{"compound": "hafnium zirconium vanadium nitride (Hf2ZrVN4)", "space_group": "No. 47", "method": "HSE06", "net magnetization [μB per atom]": 0.3}
{"compound": "ZrHfSi4C6", "space_group": "No. 8", "system": "+2% isotropic strain within the (001) plane", "method": "QSGW", "calculated band gap [eV]": 1.3}
{"compound": "Zn3Mg2Te2O3", "space_group": "No. 1", "method": "MACE-MPA-0 (machine-learned potential)", "VRH shear modulus G [GPa]": 24.28, "Young's modulus (Voigt–Reuss–Hill average) [GPa]": 64.96, "Poisson's ratio (Voigt–Reuss–Hill average)": 0.338, "longitudinal acoustic velocity (polycrystalline average) [km/s]": 4.410, "S-wave velocity of the polycrystalline material [km/s]": 2.183, "Debye temperature derived from elastic moduli [K]": 279.1}
{"compound": "gadolinium indium oxide (Gd3InO)", "space_group": "No. 221", "method": "HSE06", "remark": "doubtful: it includes the strain energy of another functional's geometry", "E_f [eV/atom]": -1.4}
{"compound": "CuPdCo2O4", "space_group": "P2/m", "method": "r2SCAN", "atomic volume [Å³/atom]": 10}
{"compound": "Bi6S4Se2Te3", "space_group": "No. 8", "method": "revM11", "calculated band gap [eV]": 4.9}
{"compound": "LuBaTe2F", "space_group": "No. 123", "method": "WC", "calculated band gap [eV]": 0.6}
{"compound": "AlBPSb", "space_group": "Pm", "method": "HSE06", "remark": "doubtful: the k-mesh, or the interpolation on it, may be too coarse", "electronic DOS in a window of about ±0.2 eV centered on the Fermi energy [states/eV per atom]": 0.054}
{"compound": "hafnium niobium gallium carbide (HfNbGaC)", "space_group": "No. 187", "system": "lattice parameters set to TiNbGaC values", "method": "PET-OMat-S (machine-learned potential)", "compression modulus [GPa]": 211}
{"compound": "URe2", "space_group": "Fd-3m", "method": "HSE06", "calculated band gap [eV]": 0.0}
{"compound": "calcium hafnium lead oxide (CaHfPb2O6)", "space_group": "No. 216", "method": "r2SCAN", "effective mass of electrons [m0]": 0.37}
{"compound": "Ca2MgAg4In3 intermetallic", "space_group": "No. 115", "method": "HSEsol", "calculated band gap [eV]": 0.0}
{"compound": "Fe3CoPtNi7", "space_group": "Pmm2", "method": "r2SCAN", "atomic volume [Å³/atom]": 11}
{"compound": "C6H6F8O6", "space_group": "C2/c", "system": "at 1 GPa", "method": "PET-OMat-S+D3(BJ) (machine-learned potential)", "remark": "doubtful: it relaxed to a cell whose proportions differ from the given one's by over 8%", "atomic volume [Å³/atom]": 10, "experiment": "C6H6F8O6 (C2/c) at ambient pressure: volume 11.06 Å³/atom (293 K, diffraction)"}
{"compound": "scandium bismuth telluride (ScBiTe)", "space_group": "No. 129", "method": "HISS", "calculated band gap [eV]": 0.0}
{"compound": "stannite copper cadmium tin selenide", "system": "applied [100]–[001] shear of +6.75%", "method": "PBEsol", "E_strain [meV/atom]": 10.08, "shearing stress (τ) [GPa]": 1.999}
{"compound": "Sr2OTe", "space_group": "No. 129", "method": "LDA", "mh* (harmonic average over directions) [m0]": 0.579, "median optical excitation energy [eV]": 5.294}
{"compound": "Zr5GaSn2 intermetallic", "space_group": "No. 140", "method": "r2SCAN", "lattice parameter along the a axis [angstrom]": 11.19, "c [angstrom]": 5.525, "calculated density [g/cm3]": 7.325, "mean distance to the closest neighbouring atom [angstrom]": 2.870}
{"compound": "LiNCO", "space_group": "No. 160", "method": "LDA", "remark": "doubtful", "mh* (harmonic average over directions) [m0]": 1.884}
{"compound": "Sc2Sn2O7", "space_group": "Fd-3m", "method": "SevenNet-l3i5 (machine-learned potential)", "longitudinal acoustic velocity (polycrystalline average) [km/s]": 7.126, "S-wave velocity of the polycrystalline material [km/s]": 3.862, "Debye temperature derived from elastic moduli [K]": 558.2}
{"compound": "MnP-type palladium monosilicide", "method": "PET-OMat-S (machine-learned potential)", "compression modulus [GPa]": 143}
{"compound": "Co2AgAl3", "space_group": "P3m1", "method": "TPSS", "remark": "doubtful: the run may have ended in a false, metastable or unconverged electronic or spin state", "net magnetization [μB per atom]": 0.1}
{"compound": "InAl4Sb2As3", "space_group": "I-4m2", "method": "HSE06", "atomic volume [Å³/atom]": 26}
{"compound": "scandium gallium aluminum phosphide (Sc3Ga2Al3P8)", "space_group": "No. 35", "system": "-0.8% isotropic strain within the (001) plane", "method": "PET-MAD-S 1.6 (machine-learned potential)", "E_strain [meV/atom]": 0.902, "average in-plane normal stress (+ tensile, − compressive) [GPa]": -0.788}